Calculated properties

When NaLa2CsTe4 in P2/m is calculated with vdW-DF3-opt2, the lowest zone-centre optic mode frequency (negative when imaginary) is 37.06 cm-1. When ordered Sn0.5Ge0.2Si0.3 in Imm2 ((100) in-plane biaxial strain of -1.6%) is calculated with r2SCAN (remark: without LO-TO splitting), the highest phonon wavenumber at q = 0 (without LO–TO splitting) is 410 cm-1. We ran HSE06 on Au3GaBi2 in I4/mmm (on the lattice of Au3SnBi2) and found that its lowest zone-centre optic mode frequency (negative when imaginary) is -35.75 cm-1. We ran SevenNet-l3i5 (machine-learned potential) on Cs3CuF6 in P-1 (at 4 GPa) (remark: doubtful) and found that its lowest zone-centre optic mode frequency (negative when imaginary) is 58.82 cm-1. Measurements on BN (hexagonal (layered), P63/mmc) find a smallest direct gap of 6.42 eV (film, 300 K, photocurrent excitation spectroscopy). We ran LDA on h-boron nitride (uniaxial strain ∥ [11-20]: +1%, transverse dimensions constant) and found that its theoretical direct gap E_g,dir is 4.396 eV. We ran PBEsol+D3 on MgGa2PbN4 in Pmm2 (remark: doubtful: the gap is so narrow that the bands may be crossed or inverted) and found that its theoretical band gap E_g is 0.03 eV. We ran HSE06 on CsPN2 in Fd-3m and found that its length of lattice vector a is 7.592 angstrom, its ρ is 5.825 g/cm3 and its average nearest-neighbour interatomic distance is 2.020 angstrom. We ran PET-MAD-S 1.6 (machine-learned potential) on LaNiO3 in Imma (applied [010]–[001] shear of +0.75%) and found that its strain energy is 0.198 meV per atom and its tangential stress is 0.704 GPa.